Calculated properties

[r2SCAN] MoS2: monolayer MoS2 with 2 Mo and 1 Pd added, structure 547479: energy from the start = -3.91 eV
[r2SCAN+rVV10] TaVO5 [Pnma]: volume = 16.3 Å³/atom; vs experimental value: volume = 16.19 Å³/atom (diffraction)
[r2SCAN] ZnMo2O7 (zinc molybdenum oxide) [#4]: formation energy = -1.97 eV/atom
[r2SCAN] scheelite-type NaTcO4 [I41/a]: calculated band gap = 3.19 eV
[VASP (PBEsol with hybrid band edges)] ZnTe with 10% CdTe, doped with 10^19.35 cm⁻³ As, grown at 500 °C with anion share 0.5: log10 of the holes per cm³ = 19.18, acceptor level = 0.0519 eV, log10 of the compensating charge per cm³ = 18.57, supersaturation = 0.537 eV
[r2SCAN solubility by mass action in a pair-diffusion simulation] sample of silicon with a 45 nm surface layer containing 4×10²⁰ arsenic atoms/cm³ above a bulk containing 3×10¹⁷ boron atoms/cm³ after being held at 1250 °C for 0.001 seconds with 5 times as many interstitials: active dopant at the surface = 23.6 10¹⁹ cm⁻³
[r2SCAN] Li2Al2CO2 [#166]: calculated least direct gap = 4.11 eV
[r2SCAN+rVV10] CePdP [P63/mmc]: formation energy = -1.36 eV/atom
[PBEsol] BaPdAs (barium palladium arsenide) [#198]: volume = 25.2 Å³/atom
[r2SCAN] NaGaF4 (sodium gallium fluoride) [#63]: volume = 12.9 Å³/atom
[HSE06] Be3BN3 [#173]: calculated band gap = 5.23 eV
[r2SCAN] Ta2VB6 (tantalum vanadium boride) [#166]: net magnetic moment = 0.00 μB/atom